Computed values

Compound, Symmetry, System, expt., Functional, Remark, Result
roquesite (copper indium disulfide), -, -, "band gap = 1.53 eV (chalcopyrite, 300 K)", DFT-HSE06, -, computed VBM–CBM gap 1.20 eV
TaNbTe, P4/nmm, -, -, DFT-PBE, -, volume 22.6 Å^3/atom
monoclinic Ca3Pb4Hg3S10, #6, -, -, DFT-r2SCAN, -, formation energy per atom -1.03 eV atom⁻¹
orthorhombic nickelous hydroxide (Ni(OH)2), #31, -, -, a study of an altermagnet's splitting in HSE06 (with r²SCAN's k-mesh correction), from a coarse k-mesh, mean altermagnetic spin-splitting energy calculated with the HSE06 hybrid functional 0.082 eV
monoclinic Lu3InSe6, #11, -, -, DFT-HSE06, -, computed lowest direct bandgap 1.82 eV
orthorhombic tribarium diphosphide (Ba3P2), #71, -, -, DFT-PBE, -, magnetic moment per atom 0.00 Bohr magnetons per atom
tetragonal BaSmPt, #129, -, -, DFT-r2SCAN, -, volume 32.2 Å^3/atom
cubic perovskite caesium copper trichloride, -, -, "CsCuCl3 (distorted hexagonal perovskite, P6522): bulk modulus = 17 GPa (300 K, synchrotron powder XRD in diamond anvil cell)", r²SCAN+rVV10, -, bulk modulus K 47 GPa
cubic cobalt zirconium hexafluoride, #225, -, -, DFT-PBE, -, computed lowest direct bandgap 0.81 eV
tetragonal Cs2Na2TiTe4, #132, -, -, DFT-r2SCAN, -, formation energy per atom -1.15 eV atom⁻¹
hexagonal Co3Rh, #194, -, -, DFT-r2SCAN, -, maximum atomic magnetic moment μ_max 2.03 μ_B; magnetisation μ0M 1.61 T; magnitude of the spin polarization at the Fermi level 63 %; energy advantage of parallel spin alignment over the best alternative arrangement 75 meV per magnetic atom
orthorhombic Nb2MoB4, #71, -, -, DFT-r2SCAN, -, computed VBM–CBM gap 0.00 eV
tetragonal ThRu4B4, #86, ISPIN = 1, -, DFT-r2SCAN, -, formation energy per atom -0.57 eV atom⁻¹
Cs3(OH)3·2H2O, Pm, -, -, r²SCAN+rVV10, -, magnetic moment per atom 0.00 Bohr magnetons per atom
trigonal NaCr2F6, #163, -, -, DFT-PBE, -, magnetic moment per atom 0.78 Bohr magnetons per atom
α-tricadmium tellurate, -, -, -, an optimally tuned hybrid (PBE-based), -, tuned short-range exact-exchange admixture 23.5 %; ⟨r²⟩ − ⟨r⟩² of the Wannier function used for tuning 0.96 Å²
monoclinic EuAlF5, #15, -, -, DFT-r2SCAN, the magnetic order is undecided, maximum atomic magnetic moment μ_max 6.74 μ_B; magnetisation μ0M 0.80 T; energy advantage of parallel spin alignment over the best alternative arrangement 0.0 meV per magnetic atom
cubic Ti5Co8Be3, #221, -, -, DFT-r2SCAN, -, theoretical density 6.73 g/cm³; ΔE vs. competing phases 55 meV atom⁻¹; E_coh per atom 4.85 eV atom⁻¹; density of states at the Fermi level 0.35 per eV per atom
tetragonal Na4AgBr5, #139, -, -, r²SCAN+rVV10, -, magnetic moment per atom 0.00 Bohr magnetons per atom
monoclinic yttrium diselenide (YSe2), #14, -, -, DFT-r2SCAN, -, G-modulus 42 GPa; modulus of elasticity 107 GPa
cubic Cr6ZnSi, #200, -, -, DFT-r2SCAN, -, volume 12.9 Å^3/atom
NH4SF3, P-1, -, -, PBE+D3, -, theoretical density 1.87 g/cm³
LiNiF4, C2, -, -, r²SCAN+U, -, theoretical density 3.77 g/cm³; ΔE vs. competing phases 28 meV atom⁻¹
monoclinic Rb2RhO2, #12, -, -, DFT-r2SCAN, the magnetic order is undecided, magnetic moment per atom 0.00 Bohr magnetons per atom
orthorhombic Ti3RhB4, #47, -, -, DFT-PBE, -, G-modulus 184.2 GPa
orthorhombic PaMn2P2, #62, -, -, DFT-PBE, -, maximum atomic magnetic moment μ_max 1.58 μ_B; magnetisation μ0M 0.00 T; magnitude of the spin polarization at the Fermi level 0.0 %; energy advantage of parallel spin alignment over the best alternative arrangement -15 meV per magnetic atom
trigonal Cu4Mg5S7, #164, -, -, DFT-HSE06, -, computed lowest direct bandgap 2.82 eV
Fe3PdN, Pm-3m, -, -, DFT-r2SCAN, -, magnetic moment per atom 1.76 Bohr magnetons per atom
tetragonal K2MoCl4, #123, -, -, r²SCAN+rVV10, -, maximum atomic magnetic moment μ_max 0.74 μ_B; magnetisation μ0M 0.00 T; energy advantage of parallel spin alignment over the best alternative arrangement -123 meV per magnetic atom
monoclinic CsBiO2, #15, -, -, DFT-HSE06, -, computed VBM–CBM gap 3.42 eV
orthorhombic KTaS3, #36, -, -, DFT-HSE06, -, computed lowest direct bandgap 0.91 eV
tetragonal Rb3BiO4, #114, -, -, DFT-PBE, -, magnetic moment per atom 0.00 Bohr magnetons per atom